At the r2SCAN meta-GGA level, orthorhombic CoRuSiP (space group Pmn21) shows a density of 7.34 g/cm^3, an energy above the convex hull of competing phases of 23 meV/atom, a cohesive energy per atom of 5.34 eV per atom and a density of states at the Fermi energy of 0.13 per eV per atom.

At the r²SCAN+D4 level, GaI (space group Fm-3m) shows a theoretical smallest direct band-gap energy Eg,dir of 1.54 eV.

According to r²SCAN+rVV10, monoclinic AgCd2InS4 (space group Cm) has a lattice thermal conductivity along the a axis at 300 K from the Boltzmann transport equation with r2SCAN of 0.96 W/(m·K), a lattice thermal conductivity along the b axis at 300 K (BTE, r2SCAN) of 1.50 W/(m·K), a phonon thermal conductivity along the c axis at 300 K from r2SCAN Boltzmann transport calculations of 0.96 W/(m·K), a MFP below which phonons contribute 50% of κ_lat at 300 K (r²SCAN, BTE) of 7.0 nm, an isotope-pure κph at T = 300 K, averaged over directions (BTE, r2SCAN) of 1.14 W/(m·K) and a four-phonon scattering rate of heat-carrying phonons normalized to their total rate at 300 K (Boltzmann equation, r2SCAN functional) of 36.6 %.

According to r2SCAN meta-GGA, monoclinic BiIr2SbSe2 (space group P21) has a ΔEf of -0.43 eV per atom.

According to DD-r²SCANH with spin-orbit coupling, rock-salt MgSe (space group Fm-3m) has a DD-r²SCANH direct–fundamental gap difference Eg,dir − Eg of 0.96 eV.

At the r2SCAN meta-GGA level, alpha-spodumene (LiAlSi2O6) shows an atomic volume of 9.7 A^3/atom. In experiments on LiAlSi2O6 (C2/c), the volume is 9.76 Å³/atom (298 K, diffraction).

At the rev-vdW-DF2 level, monoclinic Y2Te3 (space group P2/m) shows a total magnetic moment per atom of 0.00 μ_B/atom.

At the r2SCAN meta-GGA level, orthorhombic TiRu6Ga5 (space group Cmmm) shows a density of 10.20 g/cm^3, an energy above the convex hull of competing phases of -4 meV/atom, a cohesive energy per atom of 5.19 eV per atom and a density of states at the Fermi energy of 0.78 per eV per atom.